{"compound": "LiFeO3(100)", "space_group": "Pnna", "system": "t_film = 9.5 Å", "method": "HSE06", "remark": "not the ground state", "net moment [μB per atom]": 0.6}
{"compound": "CuNbO3", "space_group": "P21/c", "method": "PBEsol", "volume [Å³ per atom]": 11, "experimental value": "CuNbO3 (C2/m): volume 13.54 Å³/atom (diffraction)"}
{"compound": "A15 Fe", "space_group": "Pm-3n", "system": "(001) surface, 11.6 Å film", "method": "PBEsol", "work function [eV]": 4.1, "experimental value": "Fe (Im-3m): work function 4.67 eV ((001) face)"}
{"compound": "Mg3ZrCu4", "space_group": "R-3m", "system": "neutral Zr-on-Mg antisite (14-fold site), 32-atom cell, from the pure elements", "method": "r²SCAN", "defect formation energy [eV]": 0.1}